DFT results

1. CaCu$_{4}$In in F$\bar{4}$3m: PET-OMAD-S (machine-learned potential) V/N 15.2 Å³ per atom
2. CdMoF$_{6}$ in R$\bar{3}$, same cell size and shape as ZnMoF$_{6}$: LDA theoretical energy gap 0.00 eV
3. HfRh$_{2}$Cu in P4/mmm: HSE12s D(E) averaged from about 0.2 eV below to about 0.2 eV above E$_{F}$ 0.386 states/eV per atom, avg. Fermi velocity v$_{F}$ 5.959 10⁵ m/s
4. MoAu$_{4}$ in I4/mmm: r2SCAN mass density 17.27 g/cm^3, average distance from each atom to its closest neighbor 2.834 Å, unit-cell edge length a 2.834 Å, c-axis length 21.17 Å, average nearest-neighbor distance at the 12-coordinate Au site 2.901 Å
5. BaPt$_{2}$P in I4$_{1}$/amd, biaxial ε$_{∥}$ = +4.5%, (110) plane: PBEsol D(E) averaged from about 0.2 eV below to about 0.2 eV above E$_{F}$ 0.325 states/eV per atom, elastic strain energy 34.67 meV per atom, ⟨σ$_{∥}$⟩ (tension positive) 4.892 GPa
6. Pt$_{2}$NiSi$_{3}$ in R3m, biaxial ε$_{∥}$ = -2%, (11$\bar{2}$0) plane: r2SCAN unit-cell edge length a 3.749 Å, c-axis length 21.90 Å, mass density 9.733 g/cm^3, average distance from each atom to its closest neighbor 2.366 Å, shortest center-to-vertex distance in the Pt coordination polyhedron 2.334 Å, largest Pt–ligand distance in the first coordination shell 2.686 Å
7. Ti$_{5}$Mn$_{3}$ in P4/mmm: PET-OMat-S (machine-learned potential) (remark: without LO-TO splitting) highest optical phonon frequency at Γ 316 cm-1
8. LaAuSeSO$_{8}$ in P3m1: TM (remark: doubtful: it includes the strain energy of another functional's geometry) ΔH$_{f}$ -1.39 eV per atom
9. CrPt$_{12}$ in Im$\bar{3}$: SevenNet-l3i5 (machine-learned potential) (remark: not the ground state) lowest optical phonon frequency at Γ (imaginary shown as negative) 72.46 cm-1
10. C$_{26}$H$_{26}$Br$_{2}$N$_{2}$Te$_{3}$ in P$\bar{1}$: HISS+SOC theoretical direct gap E$_{g}$,dir 1.450 eV
11. Cd$_{4}$HgO$_{5}$ in C2/m: AM05 D(E) averaged from about 0.2 eV below to about 0.2 eV above E$_{F}$ 0.285 states/eV per atom
12. Pb$_{2}$AlTaO$_{6}$ in P4/mmm: r2SCAN onset of the high-absorption region (α ≥ 10/μm) 3.812 eV, reflectance R at λ = 589 nm 19.41 %, optical constant n at 589 nm 2.575, k (589 nm) 0.001, optical constant n at 193 nm 2.347, k (193 nm) 1.658
13. Ca$_{5}$P$_{8}$ in C2/m: MVS average electron effective mass 0.49 m0
14. ZrNi2Sb2 in I4/mmm: PBEsol (remark: without LO-TO splitting) highest optical phonon frequency at Γ 237 cm-1
15. Cs$_{2}$SiAsP in Ima2: PBEsol ΔH$_{f}$ -0.50 eV per atom
16. Fe$_{5}$Ga$_{2}$Si in I4/mmm, biaxial ε$_{∥}$ = +0.75%, (001) plane: PBEsol strain perpendicular to the (001) plane -0.759 %
17. Si$_{5}$Te$_{6}$ in C2/m: PBEsol V/N 24.3 Å³ per atom
18. Ta$_{2}$Zn in Fmmm: PBEsol V/N 16.5 Å³ per atom
19. Ca$_{2}$Ir$_{3}$Si in R$\bar{3}$m: rMS-RPBEl V/N 17.4 Å³ per atom
20. C$_{4}$Cl$_{3}$CoO$_{4}$Ge in R3, at a pressure of 2 GPa: r2SCAN+rVV10 V/N 16.6 Å³ per atom
21. WV$_{3}$S$_{4}$Te$_{4}$ in P$\bar{6}$m2: PBEsol+SOC theoretical energy gap 0.00 eV
22. La4Zn4InSn3 in Pm: PBEsol D(E) averaged from about 0.4 eV below to about 0.4 eV above E$_{F}$ 0.627 states/eV per atom
23. NiPbF$_{6}$ in R$\bar{3}$: r2SCAN C$_{44}$ 45.47 GPa, maximum local spin moment 1.747 μB, Hill-averaged Poisson ratio 0.198, longitudinal acoustic velocity (polycrystalline average) 3.474 km s⁻¹, S-wave velocity of the polycrystalline material 2.131 km s⁻¹, Debye temperature from elastic constants 296.0 K
24. MgZn$_{3}$Se$_{3}$Te in Imm2: r2SCAN average electron effective mass 0.15 m0
25. Gd2S3-type Y$_{2}$O$_{3}$: CHGNet 0.3.0 (machine-learned potential) V/N 13.1 Å³ per atom [measured: Y2O3 (Ia-3): volume = 14.91 Å³/atom (diffraction)]
26. Mo$_{4}$AlGeC$_{2}$ in P$\bar{6}$m2, biaxial ε$_{∥}$ = -2.4%, (10$\bar{1}$0) plane: PBEsol V/N 12.7 Å³ per atom
27. MgSn2Sb2 in Cmc21: PET-MAD-S 1.6 (machine-learned potential) lowest optical phonon frequency at Γ (imaginary shown as negative) 32.67 cm-1
28. 2H-MoTe$_{2}$: r2SCAN+rVV10 orientationally averaged effective hole mass (harmonic average) 1.357 m0
29. VZrS$_{2}$Se$_{2}$ in P$\bar{3}$m1, at a pressure of 3 GPa: LDA (VWN) (remark: doubtful: the average over energy may be far from the value at the Fermi level itself, and can even change the other way) D(E) averaged from about 0.2 eV below to about 0.2 eV above E$_{F}$ 0.430 states/eV per atom, electron spin polarization in an energy window around E$_{F}$ 10.29 %
30. KSbSeTe in R3m: LDA average electron effective mass 0.14 m0
31. Mg$_{2}$Mo$_{4}$NiRh$_{5}$ in I4/mmm, (001) biaxial strain, ε$_{∥}$ = +2%, ε$_{⊥}$ = 0: r2SCAN average distance from each atom to its closest neighbor 2.706 Å, shortest center-to-vertex distance in the Ni coordination polyhedron 2.752 Å, largest Ni–ligand distance in the first coordination shell 2.839 Å
32. Sr$_{2}$PtCd$_{3}$Ga$_{4}$ in P$\bar{4}$m2, same cell size and shape as Sr$_{2}$PtZn$_{3}$Ga$_{4}$: r2SCAN average distance from each atom to its closest neighbor 2.703 Å, mean first-shell distance ⟨R⟩ for the Cd site 2.586 Å